When unstrained NbCrN (P4/nmm) is measured, the volume is 11.36 Å³/atom (diffraction). At the LDA level, Z-phase NbCrN (-1% strain applied along the [001] axis) shows an atomic volume of 10.6 Å^3/atom.

According to HSE06, CdZn3Te4 [P-4m2, No. 115] has a calculated E_g^dir of 1.987 eV.